First-principles data

rocksalt GeS (space group Fm-3m, No. 225) (at p = 10 GPa) was studied in PBEsol, where its cell length a equals 5.142 angstrom, its density equals 5.114 g cm⁻³, its average nearest-neighbor distance ⟨dNN⟩ equals 2.571 angstrom, its shortest Ge–X distance (X in the first shell) equals 2.571 angstrom, its maximum first-shell bond length around germanium equals 2.571 angstrom and its relative volume change equals -10.54 %. Measurements on GeS (amorphous) at ambient pressure find a density of 3.31 g/cm³ (red-brown form, specific gravity). beta-InSe was studied in PBE+D3, where its C33 equals 38.93 GPa and its C44 equals 8.49 GPa. MnBi (space group P63/mmc) (-1.2% biaxial strain in the (0001) plane) was studied in AM05, where its density of states within about 0.2 eV of the Fermi energy equals 0.501 states/eV per atom, its mean magnitude of the group velocity on the Fermi surface equals 5.334 10⁵ m/s, its spin polarization near the Fermi level equals -0.33 %, its largest single-site spin moment (m_max) equals 3.381 μB and its half-trace of the in-plane stress tensor (compression negative) equals -1.357 GPa. When unstrained MnBi (P63/mmc) is measured, the ordered moment is 4.18 μB (for Mn, 10 K, neutron powder diffraction). Within PBE, BiRuO₃ (space group R3c, No. 161) (-1.2% (0001) biaxial strain) is found to have a density of states within about 0.2 eV of the Fermi energy of 0.721 states/eV per atom, an energy relative to the unstrained structure of 3.335 meV/atom and a half-trace of the in-plane stress tensor (compression negative) of -3.406 GPa. Within LDA, HfTi₅N₆ (space group C2/m, No. 12) (+1.6% (010) biaxial strain) is found to have a V/N of 9.7 Å³ per atom. Within optB86b-vdW, ReAg₂Cl₆ (space group R-3, No. 148) (remark: not the ground state) is found to have a largest single-site spin moment (m_max) of 2.294 μB. K₂LaLuS₄ (space group C2/m, No. 12) was studied in PBE, where its direction-averaged hole mass mh (harmonic mean) equals 0.671 m_0. Within r²SCAN+rVV10, alpha-quartz-type GaAsO₄ is found to have a theoretical band gap of 3.96 eV. SnGe (space group R-3m, No. 166) (+1.5% strain applied along the [11-20] axis) was studied in PET-MAD-S 1.6 (machine-learned potential), where its energy relative to the unstrained structure equals 1.430 meV/atom and its applied uniaxial stress (σ > 0 for tension) equals 1.056 GPa. Within MACE-MPA-0 (machine-learned potential), MgGeO₃ (space group R32, No. 155) is found to have a softest optical mode frequency at q = 0 (negative if unstable) of 198.5 cm^-1. InScN₂ (space group R3m, No. 160) was studied in WC, where its direction-averaged hole mass mh (harmonic mean) equals 0.942 m_0. Within PBE, Sr₂SbPO₆ (space group Fm-3m, No. 225) (remark: doubtful) is found to have a direction-averaged hole mass mh (harmonic mean) of 0.852 m_0. Tl₂Ga₂SeTe₃ (space group Cmcm, No. 63) was studied in PET-OMAD-S (machine-learned potential), where its bulk modulus equals 27 GPa. β-NaFeO2-type LiInSe₂ (-3% (010) biaxial strain) was studied in r²SCAN+rVV10, where its V/N equals 25.3 Å³ per atom. Within LDA, CdZnSSe (space group Pmm2, No. 25) is found to have a bulk modulus of 70 GPa. Sn2GeSiO8 (space group Pm) (+0.5% biaxial strain in the (001) plane) was studied in PBE+D3(BJ), where its direction-averaged hole mass mh (harmonic mean) equals 1.676 m_0, its energy relative to the unstrained structure equals 0.416 meV/atom and its half-trace of the in-plane stress tensor (compression negative) equals 1.295 GPa.